Simulation summary

K2MnAuF8 in C2/m was studied in r2SCAN+U+rVV10, where its theoretical least direct gap equals 2.36 eV.
Cu3NbSe4 in I-42m was studied in HSE06, where its theoretical least direct gap equals 1.22 eV, its density equals 5.57 g/cm³ and its energy above competing phases equals 178 meV/atom. In the lab, Cu3NbSe4 (P-43m) shows a smallest direct gap of 2.45 eV (powder, optical absorption).
Within r2SCAN, LaEuOF3 in P4/nmm is found to have a theoretical least direct gap of 0.55 eV.
anti-Ruddlesden-Popper Sr4P2O in I4/mmm was studied in PBE, where its theoretical least direct gap equals 1.29 eV.
Within HSE06, BaGa2GeSe6 in P1 is found to have a theoretical least direct gap of 2.88 eV. Measurements on BaGa2GeSe6 (R3) find a band gap of 2.81 eV.
Cs2Rb3NaSe3 in Amm2 was studied in HSE06, where its theoretical least direct gap equals 2.61 eV.
Within HSE06, monoclinic Ga2Se3 is found to have a theoretical least direct gap of 1.94 eV. Experiment gives Ga2Se3 (Cc) a band gap of 1.98 eV (β, 300 K, electrical).
Within HSE06, BaPt4Se6 in C2/m is found to have a theoretical least direct gap of 1.11 eV.
Within HSE06, DyAsTe in Pnma (remark: 4f levels left out) is found to have a theoretical least direct gap of 0.55 eV.
AuTe2Cl in Cmcm was studied in HSE06, where its theoretical least direct gap equals 0.80 eV.
Within HSE06, MgBeTe2 in Pna21 is found to have a theoretical least direct gap of 3.27 eV.
RaZrF6 in R-3 was studied in HSE06, where its theoretical least direct gap equals 9.15 eV.
Th(SO4)(SeO4) in I-4m2 was studied in HSE06, where its theoretical least direct gap equals 6.29 eV.
Within HSE06, NaAs in P212121 is found to have a theoretical least direct gap of 1.22 eV.
K2BaO2 in C2/c was studied in HSE06, where its theoretical least direct gap equals 2.55 eV, its density equals 3.41 g/cm³ and its energy above competing phases equals 42 meV/atom.
InBr in Cmcm was studied in HSEsol, where its theoretical least direct gap equals 1.58 eV and its density equals 5.22 g/cm³. When it is measured, the smallest direct gap is 2.33 eV (2 K, polarised reflection) and the density is 4.96 g/cm³ (orthorhombic, 298 K).
NaAuO2 in C2/m was studied in r2SCANh, where its theoretical least direct gap equals 3.01 eV, its theoretical band gap with spin-orbit coupling equals 2.65 eV, its density equals 7.91 g/cm³ and its energy above competing phases equals 6 meV/atom.
Ba3SrLu2Bi2O12 in P-4m2 was studied in r2SCAN, where its theoretical least direct gap equals 2.51 eV.
Within r2SCAN, BiThTiTaO8 in I-4 is found to have a theoretical least direct gap of 3.89 eV and a theoretical band gap with spin-orbit coupling of 3.42 eV.
Cs2AuBi in Cmcm was studied in HSE06, where its theoretical least direct gap equals 1.34 eV.
Within HSE06, Ge2SeS in P21/m is found to have a theoretical least direct gap of 1.57 eV. In experiments on Ge2SeS (alloy, Pnma), the smallest direct gap is 1.38 eV (polarised absorption and photoreflectance).
Sr2CrVO6 in Fm-3m was studied in HSE06, where its theoretical least direct gap equals 2.24 eV and its density equals 5.54 g/cm³.
Within HSE06, anti-CdCl2-type Cs2O is found to have a theoretical least direct gap of 2.93 eV. In experiments on Cs2O (R-3m), the smallest direct gap is 2.2 eV (powder, 4.2 K, optical absorption).
K4BeP2 in R-3m was studied in HSE06, where its theoretical least direct gap equals 1.85 eV, its density equals 1.67 g/cm³ and its energy above competing phases equals -77 meV/atom.
Within r2SCAN, Ra2SrUO6 in R-3 is found to have a theoretical least direct gap of 2.53 eV.
Within HSE06, CuF3 in R-3c is found to have a theoretical least direct gap of 3.83 eV.
Within HSE06+D3, LiBiS2 in R-3m is found to have a theoretical least direct gap of 1.88 eV, a density of 5.83 g/cm³ and an energy above competing phases of -5 meV/atom.
Within HSE06, alpha′-NaV2O5 is found to have a theoretical least direct gap of 1.18 eV. Experimentally, it has an optical gap of 0.9 eV (single crystal, 300 K, ellipsometry).
Within r2SCAN, RbBrO3 in R3m is found to have a theoretical least direct gap of 4.39 eV.
delta-CsPbI3 was studied in r2SCAN+rVV10, where its theoretical least direct gap equals 2.88 eV.
rutile-type PdF2 was studied in PBE0, where its theoretical least direct gap equals 4.00 eV and its density equals 5.63 g/cm³. Experimentally, it has a density of 5.76 g/cm³ (tetragonal, 298 K).
Within HSE06, hexagonal ZnIn2S4 in P3m1 is found to have a theoretical least direct gap of 1.07 eV. In the lab, ZnIn2S4 (hexagonal, P63mc) shows a band gap of 2.4 eV (powder, UV-vis diffuse reflectance).